silicon-XII
functional: LDA
volume: 17 Å³/atom
expt.: Si (Fd-3m): volume = 20.02 Å³/atom (300 K, diffraction)